Calculated properties

When Ta₂NbC₂ [R-3m, #166] (face: (0 0 1)) is calculated with r²SCAN, the surface energy of the most stable (001) termination is 2.75 J m-2.
When a (10-13)-oriented surface of Sc₂Ir₃Al [P-3m1, #164] is calculated with r²SCAN, the work function Φ is 4.0 eV.
We ran r²SCAN on Sc₃P₂Te [P6₃/mmc, #194] and found that its E_f is -1.7 eV/atom.
When Gd₅Pd₂Sb [I4/mcm, #140] is calculated with r²SCAN, the E_f is -0.8 eV/atom.
When L12 NbZn₃ is calculated with GGA-PBEsol, the average volume per atom is 15 Å³/atom. When NbZn3 (Pm-3m) is measured, the volume is 15.22 Å³/atom (diffraction).
We ran GW (G0W0 from r2SCAN) on FeSbSe [P21/c] (start: r²SCAN) and found that its theoretical energy band gap is 0.8 eV.
When Zn₂GeO₄ [Pnma, #62] is calculated with HSE06, the theoretical energy band gap is 4.0 eV. In experiments on Zn2GeO4 (R-3), the band gap is 4.68 eV.
We ran r²SCAN on Tb₂Mg [I4/mmm, #139] and found that its average volume per atom is 29 Å³/atom.
When the (10-11) surface of Fe6CoAl [R-3m] is calculated with r²SCAN, the surface energy per unit area is 2.4 J m-2.
We ran r²SCAN on AgZn₂O(BO₃) [P2₁/c, #14] (element: O) and found that its surface oxygen vacancy formation energy is 3.04 eV.
We ran r²SCAN on the neutral V_N defect in Ti₃PtN [R-3c, #167] and found that its vacancy-induced change in total magnetic moment is 1.87 μB.
When a (211)-oriented surface of Zr₃Ge [P4₂/n, #86] is calculated with r²SCAN, the surface energy per unit area is 1.9 J m-2.
We ran r²SCAN on a (010)-oriented surface of Nb₃AlC [Cmcm, #63] and found that its surface energy per unit area is 2.6 J m-2.
We ran r²SCAN on Tc₃Ni [P6₃/mmc, #194] and found that its E_f is -0.1 eV/atom.
When the (001) surface of TaNi5Zn2 [I4/mmm] (no spin) is calculated with r²SCAN, the surface energy per unit area is 2.0 J m-2.
We ran r²SCAN on α-quartz-type GaAsO4 [P3121] and found that its ion-clamped dielectric constant is 2.91, its min. optical phonon freq. (Γ point) is 44 1/cm and its wavenumber of the highest vibrational mode at the Brillouin zone center with TO–LO splitting is 963 1/cm.
We ran HSE06 on Ag₂CdSiS₄ [I-42m, #121] and found that its theoretical energy band gap is 2.1 eV. When Ag2CdSiS4 (Pmn21) is measured, the band gap is 2.56 eV (powder, diffuse reflectance).
We ran r2SCAN+U on pyroxene SrCoGe₂O₆ and found that its density ρ is 5.11 g cm⁻³ and its energy relative to competing phases is -5 meV per atom.
When the Cu_Zn defect in AgZn₃GaS₅ [P1, #1] is calculated with the study of a defect (r2SCAN, against HSE06's band edges, with one trapped carrier's self-interaction removed), the defect formation energy (DFE) with EF at the center of the band gap, under defect-favoring growth conditions is -0.06 eV.
We ran r²SCAN on Cs3MgF5 [P4/mmm] and found that its compression modulus is 34 GPa.
We ran r²SCAN on Sr₈Al₁₁MoO₂₄Se₂ [P1, #1] (remark: the magnetic order is undecided) and found that its magnetization M is 0.1 μ_B/atom.
When InAlTe3 [Cc] is calculated with an optimally tuned hybrid (PBE-based), the tuned fraction of short-range exact exchange is 33.9 % and the WF spread Ω for the orbital used to tune the hybrid is 2.99 Å².
When CaY2O4 [Fd-3m] is calculated with r²SCAN, the magnetization M is 0.0 μ_B/atom.
We ran r2SCAN+rVV10 on the (311) surface of Ni2HfGa [Fm-3m] (no spin) and found that its work function Φ is 4.4 eV.